Simulation summary

When 36H-SiC ((0001) in-plane biaxial strain of -0.75%) is calculated with r2SCAN+D3(BJ), the atomic volume is 10.1 A^3/atom. Measurements on unstrained SiC (P3m1) find a volume of 10.33 Å³/atom (diffraction).
We ran LDA on Sr2IrO4 (space group I4/mmm) (at a pressure of 15 GPa) and found that its atomic volume is 12.3 A^3/atom. When Sr2IrO4 (I41/acd) at ambient pressure is measured, the volume is 13.89 Å³/atom (diffraction).
When RaSrSTe (space group R3m) is calculated with PET-MAD-S 1.6+D3(BJ) (machine-learned potential), the atomic volume is 35.9 A^3/atom.
We ran HSE06 on ordered AlAs0.25Sb0.75 (space group Pmm2) and found that its atomic volume is 27.6 A^3/atom.
We ran r2SCAN on SrAl2S4 (space group I422) and found that its atomic volume is 23.6 A^3/atom.
When ZrNiGe (space group P4/nmm) (at a pressure of 15 GPa) is calculated with optPBE-vdW, the atomic volume is 14.8 A^3/atom.
When Sc2FeGaC (space group P4/mmm) is calculated with HSE06, the atomic volume is 14.7 A^3/atom.
When Ag3Cu2NiSn2 (space group R3m) (at 8 GPa) is calculated with LDA, the atomic volume is 14.7 A^3/atom.
When Ga3Al2P4As (space group R3m) is calculated with GFN1-xTB (tight binding), the atomic volume is 22.2 A^3/atom.
We ran PBEsol on MgCd3Zn2S6 (space group P3m1) and found that its atomic volume is 22.5 A^3/atom.
We ran MACE-MPA-0 (machine-learned potential) on WO3 (space group Pbcn) (at a pressure of 8 GPa) and found that its atomic volume is 12.8 A^3/atom. Experiment gives WO3 (P21/c) at ambient pressure a volume of 13.22 Å³/atom (diffraction).
We ran PET-MAD-S 1.6+D3(BJ) (machine-learned potential) on Ba6ZrO8 (space group Fm-3m) and found that its atomic volume is 20.6 A^3/atom.
When Hf2Ni2Au (space group P4/mbm) ((100) in-plane biaxial strain of -1%) is calculated with PET-OMat-S (machine-learned potential), the atomic volume is 16.0 A^3/atom.
When Ba2LaRuO6 (space group R-3) is calculated with optPBE-vdW, the atomic volume is 16.0 A^3/atom. Experimentally, Ba2LaRuO6 (P-1) has a volume of 15.59 Å³/atom (diffraction).
We ran rVV10 on Hf5PbSe8 (space group C2/m) ((100) in-plane biaxial strain of +2%) and found that its atomic volume is 24.6 A^3/atom.
We ran SevenNet-0 (machine-learned potential) on CoPtCu2Al4 (space group P4mm) and found that its atomic volume is 13.3 A^3/atom.
When PbZrSi2O7 (space group C2) is calculated with MACE-MPA-0 (machine-learned potential), the atomic volume is 13.5 A^3/atom.
When Ga4Al2As3Sb3 (space group P3m1) (+1.5% biaxial strain in the (0001) plane) is calculated with PBEsol, the atomic volume is 26.4 A^3/atom.
When MoMnIrGe (space group F-43m) (+2% axial strain in the [001] direction) is calculated with SevenNet-l3i5 (machine-learned potential), the atomic volume is 14.2 A^3/atom.
We ran SevenNet-0+D3(BJ) (machine-learned potential) on Sr3In3Ge2TaO14 (space group P321) and found that its atomic volume is 15.1 A^3/atom.
We ran r2SCAN+D3(BJ) on C6At6 (space group P21/c) and found that its atomic volume is 26.8 A^3/atom.
When GeSe3 (space group P21/m) is calculated with r2SCAN+rVV10, the atomic volume is 24.7 A^3/atom.
We ran PET-OMat-S (machine-learned potential) on Co5Pd2Ni5 (space group C2/m) (-2% biaxial strain in the (010) plane) and found that its atomic volume is 11.4 A^3/atom.
When Ti3PdPt2Si3 (space group P3m1) is calculated with PBEsol, the atomic volume is 16.9 A^3/atom.
We ran r2SCAN on Sc4PdNi3 (space group R-3m) and found that its atomic volume is 16.2 A^3/atom.
When In2Ga2PSb3 (space group P3m1) is calculated with r2SCAN, the atomic volume is 29.8 A^3/atom.
We ran rigid-ion Morse (force field) on BaCu2O2 (space group I41/amd) (remark: doubtful: it relaxed to a cell whose proportions differ from the given one's by over 8%) and found that its atomic volume is 16.0 A^3/atom. As measured, it has a volume of 16.48 Å³/atom (diffraction).
We ran PBEsol on B7N4P3 (space group I-4m2) (+2% axial strain in the [100] direction) and found that its atomic volume is 8.2 A^3/atom.
We ran PET-OMat-S (machine-learned potential) on Ru3Zn2Sn (space group P-3m1) and found that its atomic volume is 14.9 A^3/atom.
We ran SOGGA on ordered Sn0.5Si0.125Ge0.375 (space group Pmm2) and found that its atomic volume is 27.7 A^3/atom.
We ran PET-MAD-S 1.6 (machine-learned potential) on ZrS (space group P4/nmm) (-1.5% biaxial strain in the (110) plane) (remark: doubtful: it relaxed to a cell whose proportions differ from the given one's by over 8%) and found that its atomic volume is 18.2 A^3/atom. Experimentally, unstrained ZrS (P4/nmm) has a volume of 19.88 Å³/atom (diffraction).
We ran PBEsol on CaMgPb2P4 (space group Aem2) and found that its atomic volume is 28.4 A^3/atom.